With LDA, we obtain for TiMo [C2/m] a DOS within ~0.2 eV of E<sub>F</sub> of 1.366 states/eV per atom.
Calculations on the neutral Cu<sub>In</sub> defect in tetragonal intermetallic AgCuIn<sub>4</sub> [No. 97] (24-atom supercell, referenced to the pure elements) with PET-OMat-S (machine-learned potential) yield a formation energy of 0.50 eV.
Calculations on tetragonal titanium niobium nitride Ti<sub>2</sub>NbN<sub>3</sub> [No. 139] with PBEsol yield a volume of 9.7 Å3/atom.
Calculations on cubic Cd<sub>4</sub>SeS<sub>3</sub> [No. 215] with PET-MAD-S 1.6 (machine-learned potential) yield an elastic Debye temperature θ<sub>D</sub> of 194.4 K.
Calculations on the neutral La<sub>Ta</sub> defect (site 2 of 2) in monoclinic lanthanum yttrium tantalum oxide LaYTa<sub>2</sub>O<sub>8</sub> [No. 3] (24-atom supercell, referenced to the pure elements) with PBEsol yield a formation energy of 4.74 eV.
With PBEsol, we obtain for the neutral H<sub>i</sub> defect in orthorhombic SiGe [No. 44] (32-atom host supercell, Ge-rich regime) a formation energy of 0.88 eV.
Calculations on a sheet of SnSSe [C2/m] (1 layer) with rev-vdW-DF2 (remark: doubtful) yield a CBM effective mass of 0.34 m_e.
With PBEsol, we obtain for the (10-10) surface of rhombohedral intermetallic CuZn [No. 166] (6.0 Å thick layer) a mean distance to the closest neighbouring atom of 2.492 Å, a film thickness t from the outermost nuclear positions of 5.038 Å and a minimum interatomic distance of 2.462 Å.
With PBE, we obtain for Hg substituting for Li in LiGaS2 [R3m] (1 in 7) a calculated largest energy gap near the Fermi level of 0.431 eV and a calculated energy gap between occupied and unoccupied states of 0.000 eV. In experiments on undoped LiGaS2 (orthorhombic Pna21), the band gap is 4.15 eV (single crystal, optical absorption).
With LDA, we obtain for the (0 0 1) surface of rock-salt ZrN [No. 225] (6.9 Å thick layer) a surface energy of 1.81 J m-2.
Calculations on PtCu2 [I4/mmm] with PBEsol yield a cell length a of 2.756 Å, a c-axis lattice parameter of 9.963 Å, a density of 14.14 g/cm³, a mean distance to the closest neighbouring atom of 2.516 Å and a minimum interatomic distance of 2.471 Å.
Calculations on orthorhombic scandium aluminum nitride Sc<sub>3</sub>Al<sub>2</sub>N<sub>5</sub> [No. 71] with PBEsol yield a calculated min. direct gap of 1.010 eV.